## P4Se5 (space group P21, No. 4)
r2SCAN+rVV10 results
calculated bandgap energy: 1.66 eV

## wurtzite MgSe
Meep, on r2SCAN+rVV10 with the gap of HSE06 results
flat-lens zone efficiency at λ = 365 nm: 74.2 %

## HfTa3C4 (space group Cmmm, No. 65)
DFT (PBEsol) results
magnetic moment: 0.00 μ_B/atom

## Mg3NF3 (space group Pm-3m, No. 221)
r2SCAN meta-GGA results
incompressibility: 120 GPa

## zinc-blende BePo
r2SCAN meta-GGA results
ρ_calc: 7.14 g/cc
energy relative to competing phases: -121 meV/atom
cohesive energy per atom: 3.12 eV atom⁻¹
lab value: density 7.3 g/cm³ (sphalerite)

## MnFe2Co3 (space group P4/mmm, No. 123), (101) surface
r2SCAN meta-GGA results
vacuum work function: 3.97 eV

## MnGa4O8 (space group C2/m, No. 12), (20-1) surface
r2SCAN meta-GGA results
E_vac − E_VBM: 8.21 eV

## Sn2Te3 (space group R-3m, No. 166)
Boltzmann equation in r2SCAN+rVV10 results
relative coherence contribution to the lattice thermal conductivity at 300 K (BTE, r2SCAN): 4.70 %
mean relative phonon linewidth at 300 K (r2SCAN): 2.1 %

## Mg2ZnS3 (space group Cc, No. 9)
Boltzmann equation in r2SCAN results
κph anisotropy ratio (max/min, 300 K, r2SCAN-BTE): 1.20
minimum over directions of the lattice thermal conductivity κl at 300 K from r2SCAN Boltzmann transport: 11.67 W/(m·K)
average relative linewidth ⟨Γ/ω⟩ at 300 K from the r2SCAN phonon Boltzmann equation: 0.87 %
average lattice thermal conductivity at 300 K (r2SCAN): 12.9 W/(m·K)

## BaCa2O3 (space group P-3m1, No. 164)
r2SCAN meta-GGA results
incompressibility: 98 GPa

## Zn(N3)2 (space group P21/c, No. 14), (010) surface
r2SCAN+rVV10 results
surface energy: 0.19 J m-2

## LaGeBi (space group Cmcm, No. 63)
the bands' velocities (r2SCAN, with PBEsol's spin-orbit correction) results
unscreened free-carrier plasma energy (r2SCAN meta-GGA, any SOC correction included): 3.62 eV

## Sc2ZrN2 (space group Immm, No. 71)
r2SCAN with the coupling to phonons results
Sommerfeld constant from r2SCAN with any spin-orbit coupling correction included: 8.46 mJ/(mol K²)

## Sc6FeSb2 (space group P-62m, No. 189)
r2SCAN meta-GGA results
magnetic moment: 0.09 μ_B/atom

## Ba6Bi3O2 (space group I4/mmm, No. 139)
r2SCAN+rVV10 results
E_f: -1.77 eV atom⁻¹

## Dy2Tl (space group Pmmn, No. 59)
r2SCAN meta-GGA results
volume: 27.8 Å³ per atom
lab value: Dy2Tl (P63/mmc): volume 26.98 Å³/atom (diffraction)